crystal	space group	system	theory	remark	result	lab value
SnCs2Br6	No. 225	lattice parameters set to Cs2SnI6 values	PBE	-	elastic constant C11 4.06 GPa; elastic constant C12 0.31 GPa; elastic constant C44 -0.58 GPa	-
Al3PAs2	No. 44	-	PBE+D3	without LO-TO splitting	highest zone-center phonon frequency 423 cm-1	-
Si2GeO6	No. 21	-2% uniaxial deformation along [100]	PBEsol	-	energy relative to the unstrained cell 2.215 meV/atom; uniaxial stress, positive in tension -2.294 GPa	-
M'-TaYO4	-	+2% [010] uniaxial strain, lateral dimensions fixed	PBE	-	hole mass (harmonic mean over directions) 2.574 m_e; energy relative to the unstrained cell 1.657 meV/atom; uniaxial stress, positive in tension 2.372 GPa	-
TaTiPb2O6	No. 123	-	PBE	-	lowest optical phonon at the zone centre (negative if imaginary) 39.64 cm⁻¹	-
HgNiSi4	No. 123	at 6 GPa	PBE	-	lattice constant a 3.612 Å; lattice constant c 7.445 Å; density 6.352 g/cm³; mean distance to the nearest neighbour 2.429 Å; mean distance from the Hg site to its 8 nearest neighbours 2.873 Å	-
CuCo2Nb	No. 156	-	MACE-MPA-0 (machine-learned potential)	-	formation energy 0.22 eV/atom	-
Ti4CN3	No. 12	-0.8% uniaxial deformation along [100]	PET-MAD-S 1.6 (machine-learned potential)	-	energy relative to the unstrained cell 0.672 meV/atom; uniaxial stress, positive in tension -2.780 GPa	-
VWN2	Imm2	-	r2SCAN	-	volume 9.4 Å³/atom	-
HfSiO4	No. 216	-	PBEsol	-	lowest optical phonon at the zone centre (negative if imaginary) 54.30 cm⁻¹; mean electronic relative permittivity 2.243; long-wavelength refractive index (mean over directions) 1.498; birefringence (extraordinary less ordinary index) 0.000	HfSiO4 (phase not stated): electronic permittivity 3.8
NbTaTiC3	No. 156	(10-10)-plane biaxial strain: +2.25%, cell clamped out of plane	optB86b-vdW	-	density of states within about 0.2 eV of the Fermi level 0.333 states/eV per atom	-
TiHf4C2N3	No. 160	+1.5% uniaxial deformation along [0001]	PBE	-	density of states within about 0.2 eV of the Fermi level 0.262 states/eV per atom	-
Nb2Bi2PbO9	No. 139	-	PBE+D3(BJ)	-	calculated band gap 1.34 eV	Nb2Bi2PbO9 (Aurivillius, Cmc21): band gap 2.88 eV (undoped, single-phase)
NbVO4	No. 119	-	PBE	-	density of states within about 0.2 eV of the Fermi level 0.512 states/eV per atom; spin polarisation near the Fermi level 88.84 %; largest spin moment on one atom 1.711 μB	-
Al3AsSb2	No. 115	-	PBE	without LO-TO splitting	highest zone-center phonon frequency 342 cm-1	-
BaTe2	No. 140	-	PBE	-	mean electron effective mass 0.34 m_e	-
Ti2LaNaO6	No. 123	-	MACE-MPA-0+D3(BJ) (machine-learned potential)	without LO-TO splitting	highest zone-center phonon frequency 805 cm-1	-
RuNiAg	Fmm2	on the lattice of RuNiCu	PBE	-	density of states within about 0.2 eV of the Fermi level 1.332 states/eV per atom; mean Fermi velocity 2.753 10⁵ m/s	-
MgZnO2	I41/amd	+1% uniaxial strain along [100], other dimensions held	PBE	-	calculated band gap 1.95 eV	MgZnO2 (alloy, P63mc): band gap 4.5 eV (film)
TaZrCN	No. 123	+0.8% uniaxial deformation along [001]	PBEsol	-	density of states within about 0.2 eV of the Fermi level 0.326 states/eV per atom; mean Fermi velocity 8.752 10⁵ m/s; energy relative to the unstrained cell 1.112 meV/atom; uniaxial stress, positive in tension 4.457 GPa	-
Fe2MnAsO6	R3	-	PBE+U	-	largest spin moment on one atom 4.600 μB	-
cubic double perovskite CoMnLa2O6	-	-	PET-OMat-S (machine-learned potential)	-	lowest optical phonon at the zone centre (negative if imaginary) -207.2 cm⁻¹	-
Ni2HfSi2	No. 139	-	PBE	-	density of states within about 0.2 eV of the Fermi level 0.510 states/eV per atom	-
ZrHf2S5Se	No. 156	-	HSEsol	-	calculated smallest direct gap 1.802 eV	-
Hf2ZrSiO8	Cm	-	GLLB-SC	-	hole mass (harmonic mean over directions) 3.342 m_e	-
ordered In0.75Ga0.25Se0.75S0.25	-	isolated sheet, +1.2% in-plane biaxial strain	r2SCAN	doubtful	electron affinity 4.12 eV	-
Ni4N	No. 215	+1% (001) biaxial strain	LDA	-	volume 10.0 Å³/atom	-
GaB5P6	Cm	+0.75% biaxial strain in the (001) plane	PBE	-	energy relative to the unstrained cell 1.631 meV/atom; mean in-plane stress, positive in tension 2.741 GPa	-
Hf2TaZrN4	No. 166	-	PET-OMAD-S (machine-learned potential)	-	formation energy -1.75 eV/atom	-
InPd4	No. 187	-	r2SCAN	-	density of states within about 0.2 eV of the Fermi level 1.074 states/eV per atom	-
Sn4PbSe5	No. 139	-	PBE	-	elastic constant C44 18.62 GPa; Poisson's ratio (Hill average) 0.247; longitudinal speed of sound in a polycrystal 3.738 km/s; transverse speed of sound in a polycrystal 2.168 km/s; elastic Debye temperature 234.6 K	-
ordered Ga0.75Al0.25As0.25Sb0.75	No. 160	+1.5% (0001) biaxial strain	PBEsol	-	volume 27.7 Å³/atom	-